Calculated properties

Measurements on Te2W (Pmn21) find a = 3.477, b = 6.249, c = 14.018 Å (single crystal, 113 K, single-crystal X-ray diffraction, on the paper's own axes). Td-Te2W was studied in r2SCAN+rVV10, where its lattice constant a equals 3.500 Å, its lattice constant b equals 6.278 Å and its lattice constant c equals 14.383 Å.

In experiments on CSTi2 (P63/mmc), the bulk modulus is 191 GPa (MAX phase). CSTi2 [P6_3/mmc, No. 194] was studied in rVV10, where its bulk modulus equals 174 GPa.